DFT results

cubic Rb2SiF6 (Fm-3m)
functional: PBE
unit-cell edge length a: 8.638 Å
density: 3.225 g/cm3
mean distance to the closest neighbouring atom: 2.023 Å
experimental value: a = 8.44 Å (powder, Debye-Scherrer X-ray diffraction), density 3.332 g/cm³ (293 K)

orthorhombic ordered Hf0.5Ti0.5S2 (#59), at a pressure of 5 GPa
functional: PBE
unit-cell edge length a: 4.220 Å
b lattice parameter: 4.271 Å
c-axis length: 12.30 Å
density: 5.314 g/cm3
mean distance to the closest neighbouring atom: 2.454 Å
avg. NN distance at the S site (2 neighbors): 2.455 Å

orthorhombic CsFe3F10 (#28)
functional: PBE+U
unit-cell edge length a: 7.863 Å
b lattice parameter: 6.788 Å
c-axis length: 7.356 Å

rhombohedral antimony, at a pressure of 2 GPa
functional: PBEsol
unit-cell edge length a: 4.289 Å
c-axis length: 10.81 Å
density: 7.044 g/cm3
mean distance to the closest neighbouring atom: 2.917 Å
shortest Sb–neighbor distance in the first coordination shell: 2.917 Å
maximum distance from Sb to its first-shell neighbors: 2.917 Å
experimental value: Sb (hexagonal, R-3m) at ambient pressure: density 6.69 g/cm³ (293 K); Sb (trigonal, R-3m) at ambient pressure: a = 4.307, c = 11.273 Å

indium antimonide, at a pressure of 4 GPa
functional: PBE
unit-cell edge length a: 6.449 Å
density: 5.859 g/cm3
mean distance to the closest neighbouring atom: 2.792 Å
shortest In–neighbor distance in the first coordination shell: 2.792 Å
maximum distance from In to its first-shell neighbors: 2.792 Å
volume strain ε_V: -8.400 %
experimental value: InSb (cubic -43m, F-43m) at ambient pressure: density 5770 kg/m³, or 5.77 g/cm³; InSb (zincblende, F-43m) at ambient pressure: a = 6.478 Å

HfZrO4 (P-4m2), -0.8% uniaxial strain along [110]
functional: PBEsol
unit-cell edge length a: 3.559 Å
c-axis length: 5.161 Å
density: 8.479 g/cm3
mean distance to the closest neighbouring atom: 2.064 Å
shortest Zr–neighbor distance in the first coordination shell: 2.070 Å
maximum distance from Zr to its first-shell neighbors: 2.070 Å

trigonal ordered K1.5Na0.5TeO3 (#147), -3.6% isotropic strain within the (0001) plane
functional: PBEsol
unit-cell edge length a: 5.877 Å
c-axis length: 6.798 Å
density: 4.013 g/cm3
mean distance to the closest neighbouring atom: 2.109 Å
shortest Te–neighbor distance in the first coordination shell: 1.865 Å
maximum distance from Te to its first-shell neighbors: 1.865 Å

CrTiCN (P4/mmm)
functional: PBEsol
unit-cell edge length a: 2.902 Å
c-axis length: 4.218 Å
density: 5.883 g/cm3
mean distance to the closest neighbouring atom: 2.052 Å

orthorhombic silver ferrite (#63), uniaxial strain ε = +3% along [100]
functional: PBE
unit-cell edge length a: 3.110 Å
b lattice parameter: 5.332 Å
c-axis length: 12.41 Å
density: 6.315 g/cm3
mean distance to the closest neighbouring atom: 2.062 Å
shortest O–neighbor distance in the first coordination shell: 2.050 Å
experimental value: unstrained AgFeO2 (delafossite, R-3m): density 6.39 g/cm³ (single crystal, Berman balance in toluene)

BaSrTi2O6 (P4/mmm)
functional: PBEsol
unit-cell edge length a: 3.930 Å
c-axis length: 7.856 Å
density: 5.701 g/cm3
mean distance to the closest neighbouring atom: 2.115 Å

Zr3N2O3 (Cmc21), +1% biaxial strain in the (100) plane
functional: PBEsol
unit-cell edge length a: 3.917 Å
b lattice parameter: 10.80 Å
c-axis length: 10.84 Å
density: 5.065 g/cm3
mean distance to the closest neighbouring atom: 2.077 Å
shortest O–neighbor distance in the first coordination shell: 2.058 Å

NiAs-type SnCu (P63/mmc), at 9 GPa
functional: PBEsol
unit-cell edge length a: 4.008 Å
c-axis length: 4.861 Å
density: 8.952 g/cm3
mean distance to the closest neighbouring atom: 2.522 Å
shortest Sn–neighbor distance in the first coordination shell: 2.614 Å
maximum distance from Sn to its first-shell neighbors: 2.614 Å
experimental value: SnCu (P63/mmc) at ambient pressure: a = 4.19, c = 5.086 Å (diffraction)

LaBiAl2O6 (R32), +2% biaxial strain in the (0001) plane
functional: r2SCAN
unit-cell edge length a: 5.473 Å
c-axis length: 12.93 Å
density: 7.397 g/cm3
mean distance to the closest neighbouring atom: 2.035 Å
shortest Bi–neighbor distance in the first coordination shell: 2.427 Å
maximum distance from Bi to its first-shell neighbors: 2.427 Å

rhombohedral aluminum carbide, uniaxial strain ε = -2% along [0001]
functional: PBE
unit-cell edge length a: 3.365 Å
c-axis length: 24.63 Å
density: 2.970 g/cm3
mean distance to the closest neighbouring atom: 1.961 Å
shortest C–neighbor distance in the first coordination shell: 1.904 Å
maximum distance from C to its first-shell neighbors: 2.174 Å
experimental value: unstrained Al4C3 (R-3m): a = 3.338, c = 25.002 Å (powder X-ray diffraction); unstrained Al4C3 (hexagonal, R-3m): density 2.95 g/cm³ (298 K)

hexagonal Dy3MnAlS7 (#173)
functional: PBE
unit-cell edge length a: 9.500 Å
c-axis length: 6.158 Å
experimental value: a = 9.61, c = 6.12 Å

monoclinic Pd7Se2 (#14)
functional: PBEsol
unit-cell edge length a: 5.530 Å
b lattice parameter: 5.345 Å
c-axis length: 9.355 Å
density: 10.87 g/cm3
mean distance to the closest neighbouring atom: 2.456 Å
angle between the a and c axes of the conventional cell: 93.68 deg
experimental value: a = 5.495, b = 5.37, c = 9.441 Å (diffraction, on the paper's own axes)

tetragonal HfGeZrTiO8 (#82), +0.8% isotropic strain within the (001) plane
functional: r2SCAN
unit-cell edge length a: 4.947 Å
c-axis length: 10.41 Å
density: 6.753 g/cm3
mean distance to the closest neighbouring atom: 1.875 Å
shortest Ti–neighbor distance in the first coordination shell: 1.862 Å
maximum distance from Ti to its first-shell neighbors: 1.862 Å

orthorhombic ordered WGe0.2Si1.8 (#44)
functional: PBEsol
unit-cell edge length a: 3.216 Å
b lattice parameter: 16.10 Å
c-axis length: 7.861 Å
density: 10.16 g/cm3
mean distance to the closest neighbouring atom: 2.594 Å
shortest W–neighbor distance in the first coordination shell: 2.590 Å

monoclinic TaVO5 (#10)
functional: r2SCAN
remark: doubtful
unit-cell edge length a: 5.116 Å
c-axis length: 12.19 Å

B2 PdAl (Pm-3m), at 20 GPa
functional: r2SCAN
unit-cell edge length a: 2.958 Å
density: 8.562 g/cm3
mean distance to the closest neighbouring atom: 2.561 Å
shortest Pd–neighbor distance in the first coordination shell: 2.561 Å
maximum distance from Pd to its first-shell neighbors: 2.561 Å
volume strain ε_V: -8.930 %
experimental value: PdAl (CsCl type, Pm-3m) at ambient pressure: a = 3.05 Å; PdAl (cubic, Pm-3m) at ambient pressure: density 7.812 g/cm³ (phase stable above 1128 K, X-ray)

tetragonal SrBeTiPb2 (#129), -0.75% isotropic strain within the (001) plane
functional: PBE
remark: doubtful
unit-cell edge length a: 4.582 Å
c-axis length: 11.68 Å
shortest Pb–neighbor distance in the first coordination shell: 2.566 Å
(001) out-of-plane strain: 0.639 %

tetragonal ScTaGe2Te2 (#99)
functional: PBEsol
unit-cell edge length a: 3.811 Å
c-axis length: 8.346 Å
density: 8.579 g/cm3
mean distance to the closest neighbouring atom: 2.807 Å

monoclinic Ag2PbSnS4 (#12)
functional: PBEsol
unit-cell edge length a: 12.48 Å
b lattice parameter: 3.870 Å
c-axis length: 6.811 Å
density: 6.892 g/cm3
mean distance to the closest neighbouring atom: 2.671 Å
angle between the a and c axes of the conventional cell: 101.0 deg

monoclinic sodium metathioborate (#14), +0.75% isotropic strain within the (001) plane
functional: PBEsol
unit-cell edge length a: 7.286 Å
b lattice parameter: 5.499 Å
c-axis length: 10.75 Å
density: 1.622 g/cm3
mean distance to the closest neighbouring atom: 2.043 Å
shortest B–neighbor distance in the first coordination shell: 1.785 Å

cubic Co4AlSiO8 (#216), uniaxial strain ε = +2.4% along [111]
functional: PBE
unit-cell edge length a: 8.240 Å
density: 4.975 g/cm3
mean distance to the closest neighbouring atom: 1.814 Å
shortest O–neighbor distance in the first coordination shell: 1.679 Å
maximum distance from O to its first-shell neighbors: 1.790 Å
mean transverse strain ε_trans: -0.766 %

rhombohedral InGaNAs (#160), uniaxial strain ε = +1% along [0001]
functional: PBE
unit-cell edge length a: 3.804 Å
c-axis length: 18.95 Å
density: 5.735 g/cm3
mean distance to the closest neighbouring atom: 2.162 Å
shortest Ga–neighbor distance in the first coordination shell: 1.969 Å
maximum distance from Ga to its first-shell neighbors: 1.969 Å

tetragonal ordered Cu2Sb0.75As0.25 (#99)
functional: PBEsol
unit-cell edge length a: 3.914 Å
c-axis length: 12.00 Å
density: 8.570 g/cm3
mean distance to the closest neighbouring atom: 2.538 Å

orthorhombic ordered WSe1.5Te0.5 (#44), -2.4% isotropic strain within the (010) plane
functional: PBE+D3(BJ)
unit-cell edge length a: 3.253 Å
b lattice parameter: 26.59 Å
c-axis length: 5.622 Å
density: 10.00 g/cm3
mean distance to the closest neighbouring atom: 2.555 Å
shortest Se–neighbor distance in the first coordination shell: 2.522 Å

trigonal Pb3C2Ge (#156), at a pressure of 1 GPa
functional: PBEsol
unit-cell edge length a: 3.673 Å
c-axis length: 22.11 Å
density: 9.233 g/cm3
mean distance to the closest neighbouring atom: 2.417 Å
shortest Pb–neighbor distance in the first coordination shell: 2.260 Å
maximum distance from Pb to its first-shell neighbors: 3.064 Å

ScSr2VO6 (P4/mmm), at 2 GPa
functional: PBE
unit-cell edge length a: 3.996 Å
c-axis length: 7.880 Å
density: 4.846 g/cm3
mean distance to the closest neighbouring atom: 2.090 Å
shortest Sr–neighbor distance in the first coordination shell: 2.764 Å
maximum distance from Sr to its first-shell neighbors: 2.848 Å

monoclinic Pb3ZrTi2O9 (#6)
functional: r2SCAN
unit-cell edge length a: 5.838 Å
b lattice parameter: 3.981 Å
c-axis length: 8.983 Å
density: 7.843 g/cm3
mean distance to the closest neighbouring atom: 2.026 Å
angle between the a and c axes of the conventional cell: 105.0 deg

trigonal WSnTe4 (#156)
functional: rVV10
unit-cell edge length a: 3.891 Å
c-axis length: 13.90 Å
density: 7.409 g/cm3
mean distance to the closest neighbouring atom: 2.914 Å